First-principles data

1. rhombohedral Zn(NO₃)₂ (zinc dinitrate) in R3̄: r2SCAN shifted to the HSE06 gap refractive index at 589 nm (E ⊥ c) 1.75, refractive index along the c axis at 589 nm 1.69
2. rhombohedral Zn₃TeO₆ (trizinc tellurate) in R3̄: r2SCAN meta-GGA average volume per atom 11 Å3/atom [measured: Zn3TeO6 (C2/c): volume = 11.32 Å³/atom (293 K, diffraction)]
3. rhombohedral Na₃Sc₃SnO₈ in R3̄m: r2SCAN shifted to the HSE06 gap refractive index at 589 nm (E ⊥ c) 1.90, refractive index along the c axis at 589 nm 1.76
4. rhombohedral RbCu(CO₃)₂ in R3̄: HSE06 hybrid DFT theoretical smallest valence-to-conduction band separation at the same k-point 2.08 eV
5. orthorhombic Rb₃Mn₂Br₄Cl₃ in Immm: HSE06 hybrid DFT theoretical band gap 4.9 eV
6. La4InAl3 in R-3m: r2SCAN meta-GGA 5d orbital population per La atom (occupied states) 2.3, centroid of the occupied La 5d PDOS (EF = 0) -1.83 eV, 4f orbital population per La atom (occupied states) 0.1, centroid of the occupied La 4f PDOS (EF = 0) -0.99 eV, 5s orbital population per In atom (occupied states) 1.2, centroid of the occupied In 5s PDOS (EF = 0) -5.41 eV
7. tetragonal Zr₂AgAl₂ in P4/mbm: r2SCAN meta-GGA stiffness matrix element C11 186 GPa, stiffness matrix element C12 84.4 GPa, stiffness matrix element C13 76.6 GPa, stiffness matrix element C33 177 GPa, stiffness matrix element C44 105 GPa, stiffness matrix element C66 75.7 GPa
8. HfPd9In2 in P4/mmm: r2SCAN meta-GGA stiffness matrix element C11 214 GPa, stiffness matrix element C12 149 GPa, stiffness matrix element C13 145 GPa, stiffness matrix element C33 206 GPa, stiffness matrix element C44 83.6 GPa, stiffness matrix element C66 83.9 GPa